DFT-HSE06 run on divanadium pentoxide (Fdd2, orthorhombic), neutral missing oxygen atom (site 2 of 3), periodic cell with 28 atoms (remark: doubtful: the cell isn't fully relaxed) finished: calculated maximum gap around the Fermi energy = 2.316 eV, calculated energy separation between the highest filled and lowest empty states = 2.316 eV; vs observed: undoped V2O5 (Pmmn): band gap 2.1 eV
DSH run on AsF₆HK₂ (P1, triclinic), neutral missing fluorine atom (site 4 of 6), periodic cell with 30 atoms (remark: doubtful) finished: calculated maximum gap around the Fermi energy = 5.607 eV
DFT-HSE06 run on cadmium monoxide (I4/m, tetragonal), neutral missing oxygen atom, periodic cell with 24 atoms finished: calculated maximum gap around the Fermi energy = 1.863 eV, calculated energy separation between the highest filled and lowest empty states = 1.863 eV; vs observed: undoped CdO (Fm-3m): optical gap 2.2 eV
DFT (LDA) run on Al₂Ga₃InN₆ (C222, orthorhombic), zinc-on-aluminum substitution, 1/4 substitution finished: calculated maximum gap around the Fermi energy = 1.749 eV, calculated energy separation between the highest filled and lowest empty states = 0.000 eV
DFT-r2SCAN run on iron trigallide (P4₂/mnm, tetragonal), copper-on-gallium substitution (3-fold site), 1/24 substitution (remark: doubtful) finished: calculated maximum gap around the Fermi energy = 0.367 eV, calculated energy separation between the highest filled and lowest empty states = 0.367 eV
DFT-HSE06 run on ordered Rb₀.₄Na₀.₆Br (C2/m, monoclinic), neutral missing bromine atom (next to 4 Na), periodic cell with 30 atoms finished: calculated maximum gap around the Fermi energy = 3.764 eV, calculated energy separation between the highest filled and lowest empty states = 0.617 eV, total spin magnetic moment of the cell = 1 μ_B, maximum local spin moment = 0.055 μ_B
r2SCAN+rVV10 run on ordered BeHgS₀.₅Te₁.₅ (Pmm2, orthorhombic), gallium-on-beryllium substitution (next to 4 Te), 1/8 substitution finished: calculated maximum gap around the Fermi energy = 0.270 eV, calculated energy separation between the highest filled and lowest empty states = 0.000 eV
DFT-HSE06 run on nickel tungsten oxide (P2/c, monoclinic) (remark: not the ground state) finished: calculated maximum gap around the Fermi energy = 3.641 eV, calculated energy separation between the highest filled and lowest empty states = 3.641 eV, maximum local spin moment = 1.757 μ_B; vs observed: band gap 2.97 eV (wolframite), ordered moment 2.25 μB (for Ni, by neutron diffraction, on a single crystal)
HISS run on GdVO4 (I41/amd) finished: calculated maximum gap around the Fermi energy = 5.163 eV, calculated energy separation between the highest filled and lowest empty states = 5.163 eV, maximum local spin moment = 6.939 μ_B
DFT-r2SCAN run on MgCdSeTe (I212121), Al substituting for Mg, 25% Al finished: calculated maximum gap around the Fermi energy = 1.211 eV, calculated energy separation between the highest filled and lowest empty states = 0.000 eV
DFT-HSE06 run on ordered W₀.₂₅Mo₀.₇₅SeTe, ultrathin sheet finished: calculated maximum gap around the Fermi energy = 1.795 eV, calculated energy separation between the highest filled and lowest empty states = 1.795 eV
DFT-HSE06 run on As₂CdGeRb (P-1, triclinic), neutral missing arsenic atom (site 4 of 4), periodic cell with 40 atoms finished: calculated maximum gap around the Fermi energy = 0.603 eV, calculated energy separation between the highest filled and lowest empty states = 0.000 eV